According to r²SCAN, monoclinic Ta$_2$Se [C2/m] has an electrical resistivity of a square nanowire 8 nm wide at 300 K (r2SCAN) of 82.6 micro-ohm cm.

At the r2SCAN+U level, tetragonal Sr$_3$CuO$_4$F [P4/mbm] shows a ΔE$_f$ of -2.65 eV/atom.

According to r2SCAN, for the best-conducting or the mean polarisation, tetragonal K$_5$TaO$_4$ [P4/nbm] has an energy of the lowest-lying plasmon mode for the most conducting or the mean polarization of 1.93 eV.

According to BSE on r2SCAN, monoclinic NO$_2$F (nitryl fluoride) [C2/c] has a F K-edge linear dichroism of 12.15 Mb and a BSE depth of the lowest-energy F K-edge XAS peak below the CBM of 6.2 eV.

According to r2SCAN+rVV10, tetragonal Cd$_3$ZnS$_4$ [I$\bar{4}$2m] has an incompressibility of 67 GPa.

At the r²SCAN level, the tetragonal Pt$_5$HgZn$_4$(001) surface [P4/mmm] shows a WF of 4.40 eV.

At the HSE level, InGaP2 [Pmn21] shows a calculated E$_g$^dir of 1.73 eV, a calculated electronic band gap E$_g$ with SOC included of 1.72 eV, a crystal density of 4.46 g/cm3 and a signed distance to the hull of all other phases (positive above) of 33 meV atom⁻¹. When InGaP2 (phase not stated) is measured, the band gap is 1.8 eV. When InGaP2 (alloy, F-43m) is measured, the band gap is 1.9 eV (295 K).

At the r²SCAN level, the tetragonal FeAlN$_2$(101) surface [P$\bar{4}$m2] (remark: may be polar) shows a surface energy of 2.15 J m-2.